First-principles data

When a (100) film of WIr (about 11 Å thick, with Ni for the outermost Ir) is calculated with DFT-LDA, the work function is 4.93 eV.

When tetragonal Al3 Fe1 Ni3 Zn1 [P4mm] is calculated with GGA-PBE, the lowest optical phonon at the zone centre (negative if imaginary) is 114.1 cm⁻¹.

When Be2SeS [P-4m2] is calculated with GLLB-SC, the computed band gap is 4.12 eV.

When the (10-10) facet of rhombohedral Pb1 S2 Sn1 [R-3m] (7.1 Å film) is calculated with GGA-PBEsol, the surface energy is 0.34 J/m2.

We ran GGA-PBEsol on tetragonal Al2 Co2 Ti1 [I4mm] and found that its density of states within about 0.4 eV of the Fermi level is 0.759 states/eV per atom.

We ran GGA-PBEsol on a bismuth dopant on a selenium site (BiSe) in trigonal Hg1 Mg2 S2 Se1 [P3m1] (1 in 4) and found that its lattice constant a is 4.103 Å, its lattice constant c is 10.27 Å, its mean distance from the doped site to its 4 nearest neighbours is 2.784 Å and its change in volume per atom is 1.354 %.

We ran GGA-PBEsol on the (11-20) surface of ZnPbNP [P3m1] (7.5 Å film) and found that its computed band gap is 0.00 eV.

We ran GGA-PBEsol on the (11-20) facet of trigonal C1 Ge1 Si2 [P3m1] (6.8 Å film) and found that its ionization potential is 4.48 eV.

We ran GGA-PBE on the (11-20) surface of BaNa2S2 [P-3m1] (13.6 Å film) and found that its electron affinity is 1.89 eV.

When the (010) facet of orthorhombic ordered Hf0.5Ti1.5N [Amm2] (6.9 Å film) is calculated with PET-OMAD-S (machine-learned potential), the surface energy is 2.10 J/m2.

When the (100) facet of orthorhombic Ru2 Ta1 Ti1 [Pmma] (8.9 Å film) is calculated with GGA-PBE (remark: doubtful), the density of states within about 0.2 eV of the Fermi level is 0.733 states/eV per atom.

When Y2Sc2AlGaN6 [C2] is calculated with vdW-DF-C09 (remark: doubtful: it includes the strain energy of another functional's geometry), the formation energy is -1.74 eV/atom.

When orthorhombic C1 Hf2 Si1 [Imm2] is calculated with rev-vdW-DF2, the density of states within about 0.2 eV of the Fermi level is 0.729 states/eV per atom and the mean Fermi velocity is 3.294 10⁵ m/s.

When a two-dimensional (2D) nanosheet of trigonal Ge2 Sb1 Sc1 Se5 [P3m1] (1 layer) is calculated with DFT-LDA (remark: doubtful), the ionization potential is 5.19 eV.

When the (0001) surface of SnO2 [P3221] (10.6 Å film) is calculated with GGA-PBE, the ionization potential is 7.45 eV. Measurements on SnO2 (rutile, P42/mnm) find an ionisation energy of 8.5 eV.

When NaCl-type BaS is calculated with PET-OMat-S (machine-learned potential), the formation energy is -2.09 eV/atom. Experimentally, it has a formation enthalpy of -460 kJ/mol (298 K, tabulated standard enthalpy).

When a sheet of MoSeTe [R3m] (3 layers) is calculated with DFT-LDA (remark: doubtful), the ionization potential is 5.53 eV.

When an indium dopant on a silicon site (InSi) in 3C-SiC (1 in 16) is calculated with r²SCAN (remark: doubtful: it includes the strain energy of another functional's geometry), the substitution energy is 4.40 eV.

We ran r²SCAN on the (110) surface of LiBi [P4/mmm] (7.1 Å film) and found that its density of states within about 0.2 eV of the Fermi level is 0.508 states/eV per atom.

When a neutral titanium antisite on the cobalt site (TiCo) in cubic Co4 Nb1 Ti1 [F-43m] (24-atom cell) is calculated with r²SCAN, the density of states within about 0.4 eV of the Fermi level is 1.260 states/eV per atom.

When the (100) facet of monoclinic Ge2 Si6 V1 W3 [C2/m] (11.8 Å film) is calculated with r²SCAN, the work function is 4.59 eV.

We ran GGA-PBE on the (110) facet of tetragonal N3 Ti2 Zr1 [I4/mmm] (8.7 Å film) and found that its work function is 2.20 eV.

We ran AM05 on a lead dopant on a strontium site (PbSr) in cubic SrTiO3 (1 in 7) (remark: doubtful: it includes the strain energy of another functional's geometry) and found that its substitution energy is 4.32 eV.

We ran GGA-PBE on the (0001) facet of trigonal Fe2 Ni1 [P-3m1] (4.9 Å film) and found that its magnetic moment is 2.14 μB/atom.